With PBEsol, we obtain for trigonal BaGa2H2 (P-3m1) a lowest zone-center optical phonon frequency (negative if imaginary) of 101.8 cm-1.
Calculations on α-Ga2O3 (R-3c) (at 2 GPa) with PBEsol yield an average volume per atom of 10 Å3/atom. Experimentally, Ga2O3 (C2/m) at ambient pressure has a volume of 10.44 Å³/atom (273 K, diffraction).